Computed values

According to r2SCAN, LiLaPd6B(100) surface [P4/nmm, #129] has a surface energy of 1.4 J m⁻².
At the PBEsol level, LaPd3Si [P4mm, #99] shows a shear elastic modulus of 43 GPa and an elastic modulus of 117 GPa.
According to r²SCAN+rVV10, TlInCl2 [P2_13, #198] has a cell volume per atom of 29 Å³ per atom.
At the r²SCAN+rVV10 level, TlAs [F-43m, #216] shows a bulk modulus K of 49 GPa.
According to r2SCAN, TaRe2C2 [P63/mmc] has a crystal density of 16.71 g/cc, an energy relative to the most stable decomposition products of 158 meV atom⁻¹, an atomization energy per atom of 7.83 eV atom⁻¹ and a density of states at the Fermi level of 0.32 per eV per atom.
At the r²SCAN+rVV10 level, ordered AlSb0.75As0.25(010) surface [Pmn2_1, #31] shows a surface energy of 0.7 J m⁻².
According to LDA, YThBeAl2Si3 [P3m1] has a crystal density of 5.20 g/cc, an energy relative to the most stable decomposition products of 68 meV atom⁻¹ and a density of states at the Fermi level of 0.30 per eV per atom.
According to r²SCAN+rVV10, RbTaN2 [P4/nmm] has a computed E_gap of 0.4 eV. Measurements on RbTaN2 (Pbca) find a band gap of 2.5 eV (powder, diffuse reflectance).
According to DD-RSH-CAM with spin-orbit coupling, AgTiO2F [Ima2, #46] has a computed E_gap of 4.2 eV.
At the r2SCAN level, TlCuZn6Be6S14 [R3, #146] shows a bulk modulus K of 82 GPa.
According to r2SCAN, HfMoSi(110) surface [Pnma, #62] has a surface energy of 2.6 J m⁻².
According to r²SCAN+rVV10, ThNiBN(001) surface [P4/nmm, #129] has a surface energy of 1.3 J m⁻².